La3CS2 in Fddd was studied in r2SCAN, where its net magnetic moment μ equals 0.00 Bohr magnetons per atom.

Within r2SCAN+D4, tetrafluorobenzene in P2_1/c is found to have a modulus of rigidity (G) of 5 GPa and an E of 13 GPa.

Cu2ZnSnTe2Se2 in C2 was studied in HSE06, where its E_form equals -0.43 eV atom⁻¹.

Within r2SCAN with the gap of HSE06, with independent particles, Sr5Nb4O15 in P-3m1 (gap: HSE06) is found to have a largest principal value of the long-wavelength refractive index n∞ of 2.12 and an oscillator energy in the single-oscillator model of refractive index dispersion of 8.4 eV.

chalcopyrite ZnGeP2 in I-42d was studied in HSEsol, where its volume equals 19.6 Å³ per atom. Experiment gives ZnGeP2 (I-42d) a volume of 20.05 Å³/atom (diffraction).

Sr3SbN in P63/mmc was studied in r2SCAN+rVV10, where its modulus of rigidity (G) equals 35 GPa and its E equals 83 GPa.

K2Ti2O5 in C2/m was studied in HSE06, where its high-frequency dielectric constant equals 3.13, its wavenumber of the lowest optical phonon at the Γ point equals 2 cm-1 and its ω_max(Γ) with LO–TO splitting equals 962 cm-1.

Pt5Sn in C2/m (treated as non-magnetic) was studied in r2SCAN, where its volume equals 16.0 Å³ per atom.

Sr4In3Ge in Amm2 was studied in r2SCAN, where its volume equals 34.3 Å³ per atom.

crednerite CuMnO2 was studied in Boltzmann equation in r2SCAN+U, where its κC/(κP + κC) at T = 300 K (r2SCAN+U phonon BTE) equals 0.56 % and its average phonon linewidth-to-frequency ratio at 300 K from the Boltzmann transport equation with r2SCAN+U equals 1.93 %.

Within r2SCAN, Sr2Ag in C2/m is found to have a modulus of rigidity (G) of 10 GPa and an E of 25 GPa.

InIrO4 in P2/c (double counting: following, bands: r2scan, kelvin: 600) was studied in r2SCAN+DMFT at 600 K, paramagnetic, with an assumed rate for phonons, where its ρ_DMFT(600 K) equals 184 uOhm cm.

Sr12Fe8O27 in P-1 was studied in r2SCAN+U (remark: the magnetic order is undecided), where its max. atomic moment equals 3.62 μB, its saturation magnetization equals 0.66 T, its magnitude of the spin polarisation P at the Fermi energy equals 100 % and its FM stabilisation energy against the most favourable competing order equals 0.0 meV per magnetic atom.

Within r2SCAN, Ti8C3N4 in R-3m is found to have a net magnetic moment μ of 0.00 Bohr magnetons per atom.

Within r2SCAN+rVV10, CsHg2Br4 in P1 is found to have a modulus of rigidity (G) of 4 GPa and an E of 10 GPa.

PrPdGa in Pnma was studied in r2SCAN, where its E_form equals -0.88 eV atom⁻¹.

Bi3TaO8 in Pc was studied in r2SCAN+rVV10, where its net magnetic moment μ equals 0.00 Bohr magnetons per atom.

mullite-type Bi2Ga4O9 was studied in HSE06, where its volume equals 13.1 Å³ per atom. As measured, Bi2Ga4O9 (Pbam) has a volume of 11.97 Å³/atom (293 K, diffraction).

tantalum hemicarbide in Pbcn was studied in r2SCAN, where its average interband ε2 from 800 to 2500 nm equals 37.2, its ⟨σ_abs⟩/V over the 700–1350 nm band for a small sphere in H₂O equals 4.7 μm² per μm³ and its ⟨σ_abs⟩/V over the 400–700 nm band for a small sphere in H₂O equals 12.2 μm² per μm³.

half-Heusler ZrNiSn in F-43m was studied in r2SCAN, where its lattice thermal conductivity along the a axis at 300 K from the Boltzmann transport equation with r2SCAN equals 17.87 W/m·K, its lattice thermal conductivity along the b axis at 300 K (BTE, r2SCAN) equals 17.87 W/m·K, its κL along c at 300 K (r2SCAN-BTE) equals 17.87 W/m·K, its r2SCAN BTE mean free path Λ50 at 50% thermal conductivity accumulation at 300 K equals 47.2 nm, its isotopically pure average lattice thermal conductivity at 300 K (r2SCAN, BTE) equals 19.93 W/m·K and its τ_4ph⁻¹/τ_tot⁻¹ for heat-carrying modes (r2SCAN-BTE, T = 300 K) equals 4.3 %. When ZrNiSn (F-43m) is measured, the thermal conductivity is 9 W/(m K) (MgAgAs type, 298 K, approximate value) and the thermal conductivity is 9 W/(m K) (half-Heusler, MgAgAs type, 298 K).

Cd2ZnSe3 in Cmc21 was studied in r2SCAN+rVV10, where its calculated energy gap equals 1.27 eV. Experimentally, Cd2ZnSe3 (alloy, P63mc) has a band gap of 1.99 eV (295 K, photoluminescence).

Within HSE06, rhombohedral barium cyanamide is found to have a calculated energy gap of 3.28 eV.

Within time-dependent r2SCAN, PuIr3B2 in P6/mmm is found to have a TDDFT principal electron energy-loss peak position of 32.0 eV.

Within Ziman's formula (on r2SCAN's electron-phonon coupling, with PBEsol's spin-orbit correction), ThPtAl6 in P4/mmm is found to have a temperature coefficient of the phonon-limited resistivity at 300 K of 0.368 % per K.

Within r2SCAN+rVV10, a Li2SnSe3(010) slab in Cc is found to have a surface energy per unit area of 0.47 J/m^2.

In6TeO12 in R-3 was studied in strained cells' levels (r2SCAN, without spin-orbit coupling), where its conduction-band deformation potential equals 7.1 eV.

a Mg4Rh7As6(211) slab in Im-3m was studied in r2SCAN, where its work function φ equals 4.20 eV.

TlTaO4 in P2/c was studied in r2SCANh, where its net magnetic moment μ equals 0.00 Bohr magnetons per atom.

Cs2CdSnTe4 in I-42m was studied in r2SCAN+rVV10, where its volume equals 38.8 Å³ per atom.

ScAlO3 perovskite in Pnma was studied in Boltzmann equation in r2SCAN, where its relative coherence contribution to the lattice thermal conductivity at 300 K (BTE, r2SCAN) equals 5.52 %, its κL,max/κL,min at 300 K (r2SCAN, BTE) equals 1.16, its κ_lat along the lowest-conductivity axis (T = 300 K, BTE, r²SCAN) equals 10.87 W/m·K, its mean phonon Γ/ω (r2SCAN, 300 K) equals 1.2 % and its mean phonon thermal conductivity at 300 K calculated with the r2SCAN functional equals 11.74 W/m·K.

Within at 0 K, r2SCAN, MgCdSi2P4 in I-4 is found to have a largest linear electro-optic coefficient at constant strain of 3.39 pm/V, a maximum clamped electro-optic figure of merit n³r/ε (ε along the field) of 7.81 pm/V and a max. n³r^S of 86.2 pm/V.

Within r2SCAN+rVV10, silver dichloride in P-1 is found to have a volume of 23.6 Å³ per atom.